B1 vanadium carbide | revPBE | volume 9.1 Å³ per atom [measured: volume = 9.14 Å³/atom (diffraction)]
Ga5AlN6 (R3), +1.6% uniaxial strain along [0001] | DFT (PBE) | hole mass (harmonic mean over directions) 0.464 m_e | energy relative to the unstrained cell 2.981 meV/atom | uniaxial stress, positive in tension 5.272 GPa
WCoGe (P3112) | DFT-LDA | energy of formation 0.09 eV per atom
LaNiLi (P-62m), -3.6% uniaxial strain along [0001] | DFT (PBE) | mean transverse strain 1.480 %
Co2NiSi6 (Cmmm) | PET-OMat-S (machine-learned potential) | volume 12.9 Å³ per atom
GeBiSbSe4 (R3m) | rev-vdW-DF2 | density 6.398 g/cm³ | mean distance to the nearest neighbour 2.812 Å | lattice constant a 4.061 Å | lattice constant c 39.22 Å | mean distance from the Se site to its first shell of neighbours 2.935 Å
CdHgCl4 (C2/m) | GLLB-SC | mean electron mass 0.52 electron masses
MoCoSi (F-43m) | DFT (PBEsol) | net moment 0.18 μB per atom
As4S4TeSe (Imm2), +3% uniaxial strain along [100] | DFT-LDA (remark: doubtful: it relaxed to a cell whose proportions differ from the given one's by over 8%) | energy relative to the unstrained cell 5.937 meV/atom | uniaxial stress, positive in tension 2.570 GPa
VWN2 (P63/mmc) | DFT (PBE) | energy of formation -0.69 eV per atom
K2TaVO6 (Amm2), -1.5% biaxial strain in the (001) plane | DFT (PBEsol) | energy relative to the unstrained cell 5.616 meV/atom | mean in-plane stress, positive in tension -4.976 GPa
In4Ga3ScN8 (Pm) | DFT (PBE) | mean distance from the Sc site to its 4 nearest neighbours 2.095 Å
Pt5Ge2Si3 (C2/m) | DFT (PBEsol) | mean distance from the Pt site to its first shell of neighbours 2.947 Å
GaB3N2P2 (Pmm2), at 4 GPa | GLLB-SC | hole mass (harmonic mean over directions) 0.400 m_e
Pt5InAl (P4/mmm) | DFT (PBEsol) | energy of formation -0.45 eV per atom
Hf2P3I3 (Pm), -0.8% biaxial strain in the (001) plane | DFT-LDA | density of states within about 0.2 eV of the Fermi level 0.200 states/eV per atom